Computed values

1. SrMgVO4 (I4mm), at 10 GPa: DFT (PBE) near-Fermi-level density of states (DOS, window half-width ≈ 0.2 eV) 0.304 states/eV per atom, electron spin polarization in an energy window around EF 83.01 %, largest local spin magnetic moment μ_spin 0.591 μ_B
2. HfZrTiN3 (P3m1): optB88-vdW near-Fermi-level density of states (DOS, window half-width ≈ 0.2 eV) 0.354 states/eV per atom
3. WC-type niobium nitride (P-6m2), -2.4% biaxial strain in the (0001) plane: PW91 near-Fermi-level density of states (DOS, window half-width ≈ 0.2 eV) 0.100 states/eV per atom
4. CrN (Fm-3m), on the lattice of NbN: MS2 near-Fermi-level density of states (DOS, window half-width ≈ 0.2 eV) 0.072 states/eV per atom, electron spin polarization in an energy window around EF 42.48 %, largest local spin magnetic moment μ_spin 2.982 μ_B [observed: unstrained CrN (Fm-3m): ordered moment = 2.4 μB (for Cr, in the orthorhombic phase below the Néel point, by neutron diffraction)]
5. LiAg2Al2 (P4/nmm): r2SCAN meta-GGA (remark: doubtful) near-Fermi-level density of states (DOS, window half-width ≈ 0.2 eV) 0.384 states/eV per atom
6. IrO2S2Sr2 (I4/mmm): r2SCAN meta-GGA near-Fermi-level density of states (DOS, window half-width ≈ 0.2 eV) 0.420 states/eV per atom, electron spin polarization in an energy window around EF -69.97 %, largest local spin magnetic moment μ_spin 0.603 μ_B
7. L12 Pt3Sc: r2SCAN meta-GGA near-Fermi-level density of states (DOS, window half-width ≈ 0.2 eV) 0.667 states/eV per atom, Fermi-surface average of vF 4.020 10⁵ m/s
8. MoN2Nb (P4/mmm), on the lattice of HfNbN2: SCAN near-Fermi-level density of states (DOS, window half-width ≈ 0.2 eV) 0.547 states/eV per atom, Fermi-surface average of vF 5.585 10⁵ m/s, electron spin polarization in an energy window around EF -7.36 %, largest local spin magnetic moment μ_spin 1.125 μ_B